First-principles data

- chalcopyrite LiInTe2: SCAN volume 33.2 Å³/atom
- tetragonal LaOCl in P4/nmm, tetragonal: DFT-LDA volume 18.3 Å³/atom; vs lab value: volume 19.47 Å³/atom (293 K, diffraction)
- eta-AuSn4 in Ccce, orthorhombic: r2SCAN+D4 volume 25.1 Å³/atom; vs lab value: AuSn4 (Aea2): volume 24.84 Å³/atom (diffraction)
- orthorhombic Ba1 Co1 F4 in Cmc21, orthorhombic: revPBE volume 16.3 Å³/atom; vs lab value: volume 15.11 Å³/atom (296 K, diffraction)